formula, symmetry, system, method, cell volume per atom [Å³ per atom], observed
HgAuNi6, "P-6m2, no. 187", +0.75% biaxial strain in the (11-20) plane, DFT-PBEsol, 12.4, -
Pt3CoGeSi3, "Pm, no. 6", at 2 GPa, DFT-PBE, 14.6, -
TiCo2Mn, Fm-3m, -, DFT-PBE, 12.4, -
Pt2CoRuSi8, "P2/m, no. 10", -, PET-OMat-S (machine-learned potential), 15.1, -
Si2CGe, "Pm, no. 6", at 3 GPa, GFN1-xTB (tight binding), 16.3, -
PtFeGe2, "P21, no. 4", -1.2% biaxial strain in the (001) plane, PET-OMat-S (machine-learned potential), 14.7, -
zincblende mercury selenide, "F-43m, no. 216", at 2 GPa, DFT-PBE, 29.5, HgSe (F-43m) at ambient pressure: volume 28.15 Å³/atom (diffraction)
barium titanate, "I4/m, no. 87", -, DFT (r2SCAN), 15.3, BaTiO3 (R3m): volume 12.84 Å³/atom (diffraction)